First-principles data

crystal  space group  system  theory  remark  result  lab value
Mn5Ir2PtTe2  P4/nmm  -  DFT (r2SCAN)  -  lead of parallel spins over the best other order -235 meV per magnetic atom  -
Li2HfO3  C2/m  -  DFT (r2SCAN)  -  volume 10.1 Å³/atom  -
As1 Mn1 Ni1  P42/mmc  -  DFT (r2SCAN)  -  formation energy -0.24 eV/atom  -
H2 O4 Si1 Sr1  P4bm  -  DFT (r2SCAN)  -  density 3.47 g/cm³; cohesive energy 5.21 eV/atom  -
F6 Fe2 Rb1  P42/mmc  transition: Néel  r2SCAN+U fit to orders, Monte Carlo  -  Néel temperature by the fit to orders 211 K  F6 Fe2 Rb1 (Pnma): Néel temperature 16 K (from the magnetic susceptibility, on a powder)
Co7 Mn4 Si4  P-43m  -  DFT (r2SCAN)  -  formation energy -0.41 eV/atom  -
9R-CsCoF3  -  -  DFT (r2SCAN)  -  density 5.00 g/cm³; energy above competing phases -26 meV/atom; cohesive energy 4.19 eV/atom  -
As3 La3 Mn4 O4  P4/mmm  -  r2SCAN+rVV10  -  computed least direct gap 0.55 eV  -
B1 Dy1 Ni4  P6/mmm  -  DFT (r2SCAN)  -  work of adhesion to Ru(0001) by r2SCAN 4.44 J/m²  -
Cr1 Nd2 O4  I4/mmm  -  DFT (r2SCAN)  4f moments left out  magnetic moment 0.00 μB/atom  -
Ba2 K1 O1 Sb1  P4/mmm  -  hybrid DFT (HSE06)  -  computed band gap 0.83 eV  -
rock-salt LiCl  Fm-3m  -  DFT (r2SCAN)  -  formation energy -2.07 eV/atom  formation enthalpy -408 kJ/mol (cubic)